DFT results

r2SCAN gives Na₄CdO₃ (space group Imm2, no. 44) a ΔEf of -1.36 eV/atom.
PBEsol predicts that Pd₃In₄ (space group P4/mmm, no. 123) has an intrinsic (phonon-limited) resistivity along the easy transport direction at 300 K of 12.36 μΩ·cm, a resistivity anisotropy ρ_max/ρ_min of 1.04, a phonon contribution to the electrical resistivity at 77 K (Ziman formula) of 2.76 μΩ·cm, a temperature coefficient of resistivity (TCR) due to electron-phonon scattering at 300 K of 0.34 % per K, a Drude scattering time τ at 300 K of 7.7 fs and an unscreened plasma energy ħω_p calculated with the PBEsol functional of 7.07 eV.
r2SCAN gives BaCa3Pd (space group Pm-3m) a V/N of 39.1 A^3/atom.
PBEsol gives Mo₂NH (space group I4₁/amd, no. 141) a net spin moment of 0.00 Bohr magnetons per atom.
r2SCAN predicts that BaAu₂Ga₂ (space group I4/mmm, no. 139) has a ΔEf of -0.61 eV/atom.
r2SCAN gives YNi₂B₂C (space group I4/mmm, no. 139) a ΔEf of -0.56 eV/atom.
PBE0 gives CaZrF₆ (space group P4₂/mcm, no. 132) a net spin moment of 0.00 Bohr magnetons per atom.
r2SCAN, of the electrons alone, at long wavelengths predicts that Ba[BO(OH)₂]₂ (space group C2/m, no. 12) has a refractive index of 1.572 and a birefringence Δn of 0.151.
Pollmann-Büttner model on r2SCAN+rVV10, with the ions' screening predicts that ordered Cs₀.₅Rb₀.₅Cl (space group Fm3̄m, no. 225) has a direct exciton binding energy including phonon screening of 0.3586 eV and a phonon-screened direct exciton radius of 5.1 Å.
r2SCAN+rVV10 gives TlSbO₃ (space group P3̄1c, no. 163) a frequency of the lowest-lying optic mode at the zone centre of 28 cm⁻¹, a frequency of the highest optical mode at the Γ point (LO–TO splitting included) of 663 cm⁻¹ and a smallest eigenvalue of the total (electronic + ionic) static dielectric tensor of 10.27.
r2SCAN predicts that SrTlInGa₂ (space group I4̄m2, no. 119) has a V/N of 25.5 A^3/atom.
HSE06 predicts that CaF₂ (space group Fm3̄m, no. 225) has a net spin moment of 0.00 Bohr magnetons per atom.
HSE06 gives SrIrH₇ (space group P2₁2₁2₁, no. 19) a theoretical smallest direct band-gap energy Eg,dir of 4.19 eV.
PBEsol predicts that SrCu₂Ga (space group R3̄m, no. 166) (wavelength: 633, thickness: 10) has a minimum plasma energy over polarizations of 2.99 eV, an optical transmission window width above the lowest-energy plasmon of 0.00 eV, a reflectance at 633 nm of 65 %, a −ε′/ε″ (633 nm) of 1.13, a lightness L* of 81 and a red–green coordinate a* of -3.
r2SCAN predicts that LiLuPd₂ (space group P4/mmm, no. 123) has a net spin moment of 0.00 Bohr magnetons per atom.
PBEsol predicts that SrPbF₆ (space group R3̄, no. 148) has a calculated density of 6.24 g cm⁻³.
r2SCAN predicts that ScAlB₄ (space group P6/mmm, no. 191) has a phonon-limited resistivity at 300 K along the most conductive direction (r2SCAN) of 5.25 μΩ·cm, a ρ_max/ρ_min over crystal directions in r2SCAN of 1.91, a phonon-limited resistivity at 77 K from the Ziman formula (r2SCAN) of 0.23 μΩ·cm, a temperature coefficient of resistivity (TCR) due to electron-phonon scattering at 300 K of 0.55 % per K, an electron transport lifetime τtr at 300 K (Drude model, r2SCAN) of 18.2 fs and a Drude plasma frequency calculated with r2SCAN of 5.91 eV.
r2SCAN predicts that NiPS (space group P2₁3, no. 198) (remark: the magnetic order is undecided) has a maximum local magnetic moment of 0.48 μB, a magnetization of 0.16 T, a magnitude of the spin polarisation P at the Fermi energy of 49 % and a lowest energy among non-FM spin configurations, referenced to FM of 4 meV per magnetic atom.
r2SCAN+rVV10 gives Rb₂CuSb (space group Cmcm, no. 63) a calculated density of 4.20 g cm⁻³, an energy above the convex hull of competing phases of 37 meV per atom and a cohesion energy of 2.52 eV/atom.
HSE06 gives MgZnTe2 (space group P-4m2) a theoretical smallest direct band-gap energy Eg,dir of 2.55 eV.
HSE06 predicts that AlS (space group R3m, no. 160) has a theoretical smallest direct band-gap energy Eg,dir of 3.30 eV.
When ZnSiP2 (I-42d) is measured, the band gap is 2.07 eV (experimental pseudodirect gap quoted from Landolt-Börnstein). derived from HSE06 and from r2SCAN's bands with HSE06's correction to the gap (with spin-orbit coupling) predicts that chalcopyrite-type ZnSiP₂ (temperature: 300, carriers: electrons, doping: 19) has a theoretical band gap with SOC of 1.96 eV.
PBEsol gives ZrAs (space group Fm-3m) a logarithmic average phonon frequency ω_log of 13.2 meV, a defect-free London length λL of 43 nm, a clean-limit coherence length of 104 nm, a Fermi-surface variation of the superconducting energy gap Δ of 71 % and a λ⟨ω²⟩ of 192 meV².
PBEsol gives YO (space group Fm-3m) a logarithmic average phonon frequency ω_log of 18.7 meV, a defect-free London length λL of 35 nm, a clean-limit coherence length of 42 nm, a Fermi-surface variation of the superconducting energy gap Δ of 58 % and a λ⟨ω²⟩ of 696 meV².